GGA-PBEsol run on TiSi2O6 (#5) finished: cell volume per atom = 13.5 A^3/atom
rSCAN run on rutile germanium dioxide (#136), under uniaxial strain of +2% in the [001] direction finished: direction-averaged hole mass mh (harmonic mean) = 1.318 mₑ, elastic strain energy = 5.022 meV/atom, uniaxial normal stress (compression negative) = 8.811 GPa
DFT-LDA run on tungsten phosphide (WP) (#187), at 2.5 GPa finished: calculated band gap = 0.00 eV; vs measured: WP (B31, Pnma) at ambient pressure: band gap 0 eV (a metal, no gap)
PW91 run on ZrNbMn (#74), under uniaxial strain of -0.8% in the [001] direction finished: average DOS within approximately ±0.2 eV of the Fermi level = 0.885 states/eV per atom, spin polarization ratio near the Fermi energy = 9.28 %, largest single-site spin moment (m_max) = 0.481 μ_B
HSE06 hybrid DFT run on CuAu-ordered InGaSb2 finished: calculated band gap = 0.23 eV; vs measured: Ga0.5In0.5Sb (alloy, F-43m): band gap 0.43 eV
GGA-PBEsol run on InGaN2 (#156) finished: elastic stiffness c33 = 308.7 GPa, elastic stiffness c44 = 59.84 GPa, Poisson's ratio (Voigt–Reuss–Hill average) = 0.300, empirical Vickers hardness estimate = 10.76 GPa, aggregate compressional wave velocity VP = 6.153 km/s, transverse sound velocity vt of the polycrystalline aggregate = 3.288 km/s
r2SCAN meta-GGA run on Li2HOI (Pnma) finished: cell volume per atom = 19.1 A^3/atom; vs measured: volume 19.12 Å³/atom (diffraction)
PET-OMat-S (machine-learned potential) run on Ti3Mn3InSb (#38), (001) biaxial strain, ε = +2.4% finished: elastic strain energy = 9.909 meV/atom, average in-plane stress (tensile positive) = 3.931 GPa
SevenNet-0 (machine-learned potential) run on Si4C3Ge (#38) finished: cell volume per atom = 12.7 A^3/atom
GGA-PBEsol run on GdCoNi4 (Cmmm), +1.5% uniaxial strain along [100] finished: net magnetization = 1.61 μB/atom
r2SCAN meta-GGA run on NaLi2Bi3S6 (#12), (010) biaxial strain, ε = +1.5% finished: cell volume per atom = 22.9 A^3/atom
GGA-PBE run on matlockite-type SrFBr, -3% axial strain along [110] at fixed cross-section finished: calculated min. direct gap = 5.153 eV
GGA-PBEsol run on Ga3AlAs4 (#8) finished: lowest zone-center optical phonon frequency (negative if imaginary) = 59.61 cm^-1
GGA-PBE run on CsRbSnBr6 (F-43m) (remark: without LO-TO splitting) finished: top zone-centre optical mode = 196 cm^-1
r2SCAN meta-GGA run on MnVAsSb (#156), at 6 GPa finished: average DOS within approximately ±0.2 eV of the Fermi level = 0.527 states/eV per atom, average vF = 2.746 10⁵ m/s, spin polarization ratio near the Fermi energy = 14.22 %, largest single-site spin moment (m_max) = 3.092 μ_B
rSCAN run on SnPtS2Se2, sheet finished: electron affinity = 4.90 eV
GGA-PBEsol run on Os (P63/mmc), +2.25% biaxial strain in the (0001) plane finished: average DOS within approximately ±0.2 eV of the Fermi level = 0.589 states/eV per atom, average vF = 7.691 10⁵ m/s, elastic strain energy = 36.73 meV/atom, average in-plane stress (tensile positive) = 17.63 GPa
GGA-PBEsol run on hexagonal cadmium selenide, under uniaxial strain of -2% in the [0001] direction finished: elastic strain energy = 2.143 meV/atom, uniaxial normal stress (compression negative) = -1.155 GPa
WC run on NaLiNb2O6 (R3) finished: electron effective mass = 1.27 mₑ
MACE-MPA-0 (machine-learned potential) run on GeSiO4 (#82), under uniaxial strain of -3% in the [100] direction finished: cell volume per atom = 15.8 A^3/atom
GGA-PBE run on HfZr2C2N (#156) (remark: doubtful: it includes the strain energy of another functional's geometry) finished: enthalpy of formation = -1.34 eV/atom
GFN1-xTB (tight binding) run on rutile titanium dioxide (#136) (remark: without LO-TO splitting) finished: top zone-centre optical mode = 668 cm^-1; vs measured: highest zone-centre phonon 828 cm⁻¹ (300 K, polarised Raman)
GGA-PBE run on CoPd3 (#187), at 2 GPa finished: electronic DOS g(EF) = 1.271 states/eV per atom, spin polarization ratio near the Fermi energy = -34.24 %, largest single-site spin moment (m_max) = 2.031 μ_B; vs measured: CoPd3 (phase not stated) at ambient pressure: ordered moment 2 μB (for Co, neutron diffraction)
GGA-PBEsol run on cubic platinum dibismuthide (remark: doubtful: it includes the strain energy of another functional's geometry) finished: enthalpy of formation = -0.25 eV/atom
r²SCAN+D3(BJ) run on WMoSe3Te (#156), (0001) biaxial strain, ε = -1.2% finished: out-of-plane strain normal to (0001) = 0.529 %
GGA-PBEsol run on InGa3N4 (P3m1) finished: lowest zone-center optical phonon frequency (negative if imaginary) = 75.86 cm^-1
B3LYP run on Hg2TeS (#8), fixed Cd2TeS cell finished: calculated min. direct gap = 0.581 eV
GGA-PBE run on HfTiN2 (#156) finished: average DOS within approximately ±0.4 eV of the Fermi level = 0.375 states/eV per atom
GGA-PBE run on barium titanate (BaTiO3) (#87), (001) biaxial strain, ε = -1% finished: direction-averaged hole mass mh (harmonic mean) = 2.360 mₑ, elastic strain energy = 1.184 meV/atom, average in-plane stress (tensile positive) = -0.999 GPa
PET-OMat-S (machine-learned potential) run on B1 silicon carbide finished: ΔE relative to R3m = 753.8 meV/atom
DFT-LDA run on MgZnSe2 (R3m) finished: electron effective mass = 0.12 mₑ
GGA-PBE run on MnFePtCo9 (#156), (0001) biaxial strain, ε = -2% finished: out-of-plane strain normal to (0001) = 1.121 %